DFT results

We ran PBEsol on LN-type ZnTiO3 (biaxially strained by +3% in the (0001) plane) and found that its static dielectric constant κ is 51. When unstrained ZnTiO3 (R-3) is measured, the static permittivity is 19 (ceramic, at 10 GHz). When Mg2V2O7 (space group C2/m) (-1% biaxial strain in the (100) plane) is calculated with r²SCAN, the static dielectric constant κ is 43. As measured, unstrained Mg2V2O7 (P-1) has a static permittivity of 10.5 (polycrystal, microwave dielectric measurement). When Ba3V2O8 (space group R-3m) (at 4 GPa) is calculated with r²SCAN, the static dielectric constant κ is 16. As measured, Ba3V2O8 (R-3m) at ambient pressure has a static permittivity of 11 (ceramic, microwave frequency, sintered at 1600 C). When ordered CsBaAs0.5Sb0.5 (space group P4mm, no. 99) (pressure: 2 GPa) is calculated with PBEsol (remark: doubtful), the static dielectric constant κ is 14.